First-principles data

- rhombohedral NbO$_6$Pb$_2$Sc in R3, #146: DFT-HSE06 calculated minimum direct band gap 4.09 eV, calculated E$_g$ (with SOC) 3.80 eV, calculated density 7.89 g/cm3, decomposition energy ΔE$_d$ (compound minus competing phases) 28 meV atom⁻¹ [experiment: NbO6Pb2Sc (alloy, Pm-3m): band gap = 3.2 eV (optical absorption edge)]
- CuGeO3 in P2/m: r²SCAN+U+rVV10 magnetic moment 0.00 μ_B/atom
- FePd in P4/nmm, (100) surface: DFT-r2SCAN surface energy γ 1.94 J m⁻²
- Bi$_2$N$_2$Zr$_3$ in R$\bar{3}$m, #166: DFT-r2SCAN rigidity modulus 23 GPa, Young's modulus E 60 GPa
- CoGaMn$_2$ in P4/nmm, #129: DFT-r2SCAN magnetic moment 0.30 μ_B/atom [experiment: CoGaMn2 (F-43m): saturation moment per atom = 0.505 μB (polycrystal, SQUID magnetometry at 5 K in 5 T)]
- LiMgGeS3 in P-31m, (0001) surface, against: water: band alignment (HSE06, as a correction to r²SCAN+rVV10) HSE06 driving force for photocatalytic H₂ evolution at pH 7 2.53 eV, band-edge overpotential for oxygen evolution χ(O₂) at pH 7 (HSE06) -0.56 eV, lesser of the H₂ and O₂ evolution margins in neutral water at the lowest-energy facet with the HSE06 hybrid functional -0.56 eV
- (110)-oriented Cd$_8$Cu$_{16}$RuS$_{24}$Si$_7$Te$_8$ surface in Cm, #8: DFT-r2SCAN surface energy γ 0.43 J m⁻²
- Ti2HgO in P-3m1: DFT-r2SCAN (remark: the magnetic order is undecided) maximum on-site magnetic moment 0.07 μ_B, magnetization 0.02 T, spin polarization ratio at the Fermi energy (absolute value) 2 %, energy gain of the FM state over the most stable alternative spin configuration 0.0 meV per magnetic atom